Calculated properties

With HSE06, we obtain for triclinic beryllium arsenide (space group P-1, triclinic) a computed least direct gap of 1.58 eV.
Calculations on tetragonal BCuS6Si2 (space group I-42d, tetragonal) with HSE06 yield a computed least direct gap of 3.16 eV.
When PdPS (Pbcn) is measured, the band gap is 1.45 eV and the density is 5.13 g/cm³ (single crystal, directly measured). Calculations on orthorhombic palladium phosphide sulfide (space group Pbcn, orthorhombic) with HSE06+D3 yield a computed least direct gap of 1.97 eV, a density of 5.44 g/cm³ and an energy above competing phases of -68 meV/atom.
Calculations on BaGe2PN5 (space group Pna21) with HSE06 yield a computed least direct gap of 3.29 eV.
With HSE06, we obtain for orthorhombic Cd6Cs6Te11 (space group Pbam, orthorhombic) a computed least direct gap of 1.97 eV and a computed band gap with spin-orbit coupling of 1.87 eV.
With HSE06, we obtain for orthorhombic silicon diarsenide a computed least direct gap of 1.63 eV.
With HSE06, we obtain for monoclinic BaO7PbV2 (space group P21/c, monoclinic) a computed least direct gap of 4.32 eV.
Calculations on trigonal GaLiN (space group P-3m1, trigonal) with HSE06 yield a computed least direct gap of 2.83 eV and a computed band gap with spin-orbit coupling of 2.24 eV.
Calculations on pyrochlore yttrium dititanate (space group Fd-3m, cubic) with HSE06 yield a computed least direct gap of 4.52 eV.
In experiments on PbCO3 (Pnma), the band gap is 4.4 eV. Calculations on trigonal lead carbonate (space group P3221, trigonal) with HSE06 yield a computed least direct gap of 4.97 eV.
Calculations on rhombohedral Al3LaO9Sr3 (space group R3c, rhombohedral) with HSE06 yield a computed least direct gap of 5.33 eV and a density of 4.10 g/cm³.
Calculations on rhombohedral B6Ba7HfO18 (space group R-3, rhombohedral) with HSE06 yield a computed least direct gap of 6.06 eV and a computed band gap with spin-orbit coupling of 6.00 eV.